compound, space group, observed, theory, remark, top zone-centre optical mode [cm⁻¹]
SnSbBS4, "P2_1, no. 4", -, r2SCAN+rVV10, without LO-TO splitting, 906
Ca2MgN2, "P2_1/c, no. 14", -, r2SCAN, without LO-TO splitting, 533
SrCaMgAsP, "Cmc2_1, no. 36", -, r2SCAN+rVV10, without LO-TO splitting, 342
CaSiF6, "Fm-3m, no. 225", -, r2SCAN, has imaginary modes; without LO-TO splitting, 717
Ba8HfTi7O24, "I4mm, no. 107", -, r2SCAN, has imaginary modes; without LO-TO splitting, 802
Ca4P6O19, P-1, -, r2SCAN, without LO-TO splitting, 1302
LiO2, Pbca, -, r2SCAN, without LO-TO splitting, 1233
ε-InSe, "P-6m2, no. 187", highest zone-centre phonon 226 cm⁻¹ (Raman scattering), r2SCAN+rVV10, without LO-TO splitting, 228